{"formula": "Au1 La2 Li1 O2 Se2", "sg": "P-4m2, tetragonal", "xc": "r2SCAN", "V/N [Å³ per atom]": 19.3}
{"formula": "As4 Hf1 Ni8 Zr1", "sg": "Cmmm, orthorhombic", "case": "(100) in-plane biaxial strain of +2%", "xc": "PBEsol", "V/N [Å³ per atom]": 13.2}
{"formula": "Bi2 Hg1 Sn1", "sg": "Fm-3m, cubic", "case": "at 4.5 gigapascals", "xc": "r2SCAN", "V/N [Å³ per atom]": 26.8}
{"formula": "Cd2PtSn", "sg": "Cmc21", "case": "+1% uniaxial strain along [001]", "xc": "r2SCAN", "V/N [Å³ per atom]": 21.1}
{"formula": "Pt8 Ta1 Zr1", "sg": "Cmmm, orthorhombic", "xc": "r2SCAN", "V/N [Å³ per atom]": 16.0}
{"formula": "Ag1 W1 Zr2", "sg": "P4/mmm, tetragonal", "xc": "MACE-MPA-0 (machine-learned potential)", "V/N [Å³ per atom]": 19.7}
{"formula": "Ba2 La1 O6 Ru1", "sg": "R-3, rhombohedral", "case": "uniaxial strain ε = +0.8% along [1-100]", "xc": "r2SCAN", "V/N [Å³ per atom]": 15.7, "experiment": "unstrained Ba2 La1 O6 Ru1 (P-1): volume 15.59 Å³/atom (diffraction)"}
{"formula": "Ge3 Si2", "sg": "R3m, rhombohedral", "case": "at 6 gigapascals", "xc": "GFN1-xTB (tight binding)", "V/N [Å³ per atom]": 21.9}
{"formula": "Cr2 Pt1 Rh1", "sg": "Cmmm, orthorhombic", "xc": "MACE-MPA-0 (machine-learned potential)", "remark": "not the ground state", "V/N [Å³ per atom]": 13.8}
{"formula": "Al1 Co1 Mn2", "sg": "F-43m, cubic", "case": "(110) in-plane biaxial strain of -0.75%", "xc": "N12", "remark": "doubtful", "V/N [Å³ per atom]": 11.0}
{"formula": "Bi1 La3 Lu1 Sb3", "sg": "Amm2, orthorhombic", "case": "(001) in-plane biaxial strain of +0.75%", "xc": "PBEsol", "V/N [Å³ per atom]": 32.6}
{"formula": "O8 Ti1 Zr3", "sg": "P-43m, cubic", "case": "(001) in-plane biaxial strain of -2.4%", "xc": "PBEsol", "V/N [Å³ per atom]": 10.5}
{"formula": "Ni2 Pt1 Si4", "sg": "R-3m, rhombohedral", "xc": "GFN1-xTB (tight binding)", "V/N [Å³ per atom]": 15.3}
{"formula": "Ag1 In2 Ni1", "sg": "P3m1, trigonal", "case": "at 8 gigapascals", "xc": "PBEsol", "V/N [Å³ per atom]": 17.1}
{"formula": "In1 La6 Se8", "sg": "Fm-3m, cubic", "xc": "PBEsol", "V/N [Å³ per atom]": 28.9}
{"formula": "Cr1 Nb15", "sg": "Cmmm, orthorhombic", "xc": "GFN1-xTB (tight binding)", "V/N [Å³ per atom]": 18.4}